According to r2SCAN, Co2 Rh1 Ti1 [P4/mmm] has a theoretical bandgap of 0.0 eV.

At the HISS level, In2BrCl [P4/mmm] (1 + 1 superlattice) shows a theoretical bandgap of 1.9 eV.

According to mBEEF, Au2 Ti1 [Cmcm] has a theoretical bandgap of 0.0 eV.

At the r2SCAN level, CrCu3 [Pm-3m] (remark: not the ground state) shows a theoretical bandgap of 0.0 eV.

At the r2SCAN level, Au1 Cu2 Fe2 Ni1 Pt2 [P-4m2] (periodic 2/2 multilayer) shows a theoretical bandgap of 0.0 eV.

According to HSE06, Mg2C [Fm-3m] has a theoretical bandgap of 1.4 eV.

According to revTPSS, wurtzite-derived zinc antimony nitride [Cmc21] has a theoretical bandgap of 0.3 eV. In the lab, Zn2SbN3 (alloy, P63mc) shows a band gap of 1.55 eV (film, 4.25 K, near-band-edge photoluminescence).

According to rev-vdW-DF2, ordered Hf0.5Ti0.5Te2 [C2/m] has a theoretical bandgap of 0.0 eV.

At the M06-SX level, wurtzite magnesium oxide [P63mc] shows a theoretical bandgap of 5.5 eV. As measured, MgO (rock-salt, Fm-3m) has a band gap of 8.0 eV (approximate value).

According to HSE06, WPt2Co [Ama2] has a theoretical bandgap of 0.0 eV.

At the r2SCAN0 level, ordered HgSe0.5S0.5 [P-4m2] (periodic 1/1 multilayer) shows a theoretical bandgap of 0.9 eV.

At the PBEsol level, ordered Zr0.5Ti0.5TaV2Ge2 [Pmm2] (periodic 1/1 multilayer) shows a theoretical bandgap of 0.0 eV.

At the HSE06 level, rocksaline MgMoN2 shows a theoretical bandgap of 1.3 eV.

At the PBEsol level, C1 N1 Zr2 [Pmmn] (periodic 2/2 multilayer) shows a theoretical bandgap of 0.0 eV.

At the HSE06 level, Al1 Ga1 Te3 [Pmm2] (periodic 2/2 multilayer) shows a theoretical bandgap of 1.9 eV.

According to HSE06, a free-standing 2D crystal of cobalt(II) selenide (double layer, interlayer rotation 180°, Se–Se eclipsed across the interface) has a theoretical bandgap of 0.0 eV.

At the GLLB-SC level, MgPb2SnSe4 [C2/m] shows a theoretical bandgap of 0.9 eV.

At the HSE12s level, ordered YIn0.5Ga0.5CO [P3m1] (periodic 1/1 multilayer) shows a theoretical bandgap of 2.2 eV.

At the PBEsol level, In4 La1 Rh2 Y1 [Amm2] (periodic 1/1 multilayer) shows a theoretical bandgap of 0.0 eV.

According to PBEsol+D3, BaCaPb [Pnma] has a theoretical bandgap of 0.3 eV.

According to PBEsol, Ba2 Pd1 Sr3 [Immm] has a theoretical bandgap of 0.0 eV.

According to evGW0@r2SCAN, Al2 Br2 S1 Se1 [Pm] has a theoretical bandgap of 4.7 eV.

At the optPBE-vdW level, Au1 Cd1 Cu2 Sc4 [R-3m] shows a theoretical bandgap of 0.0 eV.

According to HSE12s, Ni2B [I4/mcm] has a theoretical bandgap of 0.0 eV. In experiments on it, the band gap is 0 eV (metallic, no gap).